DFT results

* SiC (space group No. 156): DFT (r2SCAN) average volume per atom 10.3 Å³/atom; vs experiment: SiC (R3m): volume 10.36 Å³/atom (diffraction)
* Cd3SSe2 (space group No. 156), +3.6% uniaxial deformation along [0001]: DFT (r2SCAN) average lateral strain -1.121 %
* VCuCd2 (space group No. 123), lattice parameters set to VCuGa2 values: PBEsol+DMFT max. long-lived d moment (PM state) 2.467 Bohr magnetons, max. instantaneous d moment 3.027 Bohr magnetons
* HfNi3 (space group Pmmn): PBEsol+DMFT max. long-lived d moment (PM state) 0.060 Bohr magnetons, max. instantaneous d moment 1.019 Bohr magnetons, mass enhancement factor 1.284
* CrPd2Cu6 (space group No. 12): vdW-DF-C09 net magnetization 0.38 μ_B/atom
* CdZn3O4 (space group No. 166), +2% equibiaxial strain in (0001), other strain components zero: DFT (r2SCAN) photon energy at which the absorption coefficient reaches 10 μm⁻¹ 2.788 eV, R(589 nm) 18.57 %, real part of the complex refractive index at 589 nm 2.499, k at 589 nm 0.180, real part of the complex refractive index at 193 nm 2.074, k at 193 nm 0.826
* Na2ScRuO6 (space group No. 123), P4/mmm configuration, 33% heteroatomic pairs: PET-OMat-S (machine-learned potential) average volume per atom 12.7 Å³/atom
* Mg6SnAl (space group P4/mmm), +1.5% biaxial strain in the (100) plane: DFT-PBEsol calculated E_g 0.00 eV